1. rhombohedral zinc germanium nitride (R3m, no. 160): PET-OMAD-S (machine-learned potential) (remark: without LO-TO splitting) highest Γ-point phonon frequency 764 cm⁻¹; vs expt.: ZnGeN2 (Pna21): highest zone-centre phonon = 785.9 cm⁻¹ (single crystal, polarized micro-Raman)
2. monoclinic Al5N3As2 (C2, no. 5): DFT (PBEsol) GH 66.27 GPa, aggregate Young's modulus Y (VRH) 169.8 GPa, isotropic Poisson ratio (VRH) 0.281, Vickers hardness HV from an empirical formula 10.01 GPa, longitudinal sound speed in the polycrystalline material 7.568 km/s
3. tetragonal VMo8 (I4/mmm, no. 139), +2.4% biaxial strain in the (001) plane, other dimensions held: BEEF-vdW density of states within about 0.2 eV of the Fermi energy 0.604 states/eV per atom, total energy per atom referenced to zero strain 30.71 meV/atom, ⟨σ∥⟩ (tension positive) 12.53 GPa
4. trigonal Ge5SnS5Se (P3m1, no. 156), at 1.5 GPa: DFT (r2SCAN) computed min. direct gap 0.370 eV
5. monoclinic ZrNbSe4 (P2/m, no. 10): PBEsol+DMFT maximum dynamically screened moment of a d shell in the paramagnetic state 0.228 μB, largest unscreened (instantaneous) d-shell local moment 1.707 μB, quasiparticle mass enhancement 1.120
6. 2H-copper aluminum oxide (P63/mmc, no. 194), +1.6% uniaxial strain along [11-20]: G0W0+BSE (remark: doubtful: the reference from which the result counts may be unsound) binding energy of the lowest Q = 0 exciton 0.583 eV
7. tetragonal Li2MnCl4 (I-4, no. 82), spins up-up-down: PBEsol+SOC largest on-site spin moment 4.334 μB, maximum absolute m_orb over all atomic sites 0.004 μB, energy difference ΔE with respect to the FM-initialised solution -1.126 meV per Mn atom
8. tetragonal Na2LiSbSe4 (I-4, no. 82): WC computed E_gap 1.18 eV
9. GeHf4S7Se3 (P3m1): SOGGA (remark: doubtful: it includes the strain energy of another functional's geometry) formation energy per atom -1.24 eV/atom
10. tetragonal MgVIr4Ga2 (P4/mmm, no. 123): MACE-MPA-0 (machine-learned potential) mean atomic volume 14.2 Å³ per atom
11. rhombohedral Sr4Se3 (R-3m, no. 166): r2SCAN+D3(BJ) formation energy per atom -2.02 eV/atom
12. B2 PdIn, +3% biaxial strain in the (111) plane: DFT (r2SCAN) mean atomic volume 18.2 Å³ per atom
13. tetragonal Hf8Ru3Pd (P4/mmm, no. 123): HSE03 computed E_gap 0.00 eV
14. orthorhombic AgAu2Pb (Cmc21, no. 36), on the lattice of AgAu2Sn: WC (remark: doubtful) density of states within about 0.2 eV of the Fermi energy 0.364 states/eV per atom
15. tetragonal URuAl5 (P4/mmm, no. 123): LDA (VWN) (remark: not the ground state) net magnetic moment μ 0.23 μB per atom
16. orthorhombic CsTlCu2Br4 (I222, no. 23): DFT (r2SCAN) computed E_gap 2.82 eV
17. monoclinic ThZrTiO6 (Cm, no. 8), +1.6% uniaxial strain along [100], other dimensions held: DFT (r2SCAN) (remark: doubtful) hole conductivity effective mass (directional harmonic mean) 1.576 m0
18. monoclinic Cu2CdIn2Se5 (Cm, no. 8): SevenNet-l3i5 (machine-learned potential) GH 17.73 GPa, aggregate Young's modulus Y (VRH) 47.79 GPa, isotropic Poisson ratio (VRH) 0.348, longitudinal sound speed in the polycrystalline material 3.730 km/s, S-wave velocity of the polycrystalline material 1.802 km/s, Debye temperature from elastic wave velocities 202.8 K
19. γ-silicon nitride (Fd-3m, no. 227), +1.6% uniaxial strain along [110]: hybrid DFT (HSE06) electron effective mass m* 0.37 m0; vs expt.: Si3N4 (amorphous): electron mass = 0.5 m_e (film, approximate value)
20. trigonal Ca3Au2Hg2Sb4 (P-3m1, no. 164): DFT (r2SCAN) formation energy per atom -0.67 eV/atom
21. V4Mn (I4/m): BEEF-vdW density of states within about 0.2 eV of the Fermi energy 1.104 states/eV per atom
22. Cd6SnSSe6 (R3m): DFT (r2SCAN) elastic stiffness constant C33 107.4 GPa, elastic stiffness constant C44 32.66 GPa, isotropic Poisson ratio (VRH) 0.304, longitudinal sound speed in the polycrystalline material 4.055 km/s, S-wave velocity of the polycrystalline material 2.150 km/s, Debye temperature from elastic wave velocities 251.1 K
23. guanajuatite (bismuth selenide): MACE-MPA-0 (machine-learned potential) mean atomic volume 30.1 Å³ per atom; vs expt.: volume = 28.11 Å³/atom (diffraction)
24. tetragonal VCu (P4/mmm, no. 123): WC formation energy per atom 0.10 eV/atom
25. rhombohedral Ti2PtNiSi2 (R3m, no. 160), +1.2% uniaxial strain along [11-20]: BLYP mean atomic volume 16.6 Å³ per atom
26. monoclinic indium selenide bromide (P21/m, no. 11): PET-OMat-S+D3(BJ) (machine-learned potential) K0 25 GPa
27. epsilon-FeSi (P213), at 12 GPa: DFT (PBEsol) mean atomic volume 10.2 Å³ per atom
28. hexagonal W2Mn3Au (P63/mmc, no. 194): PBEsol+SOC net magnetic moment μ 0.23 μB per atom
29. trigonal SrTlO6I (P312, no. 149): rSCAN mean atomic volume 15.3 Å³ per atom
30. RhCuAl3 (I4mm): DFT (r2SCAN) formation energy per atom -0.53 eV/atom
31. trigonal Co6NiTa2Ti2 (P3m1, no. 156): DFT (r2SCAN) mean atomic volume 12.7 Å³ per atom
32. In2PdHg2Cl8 (C2/m): rVV10 formation energy per atom -0.84 eV/atom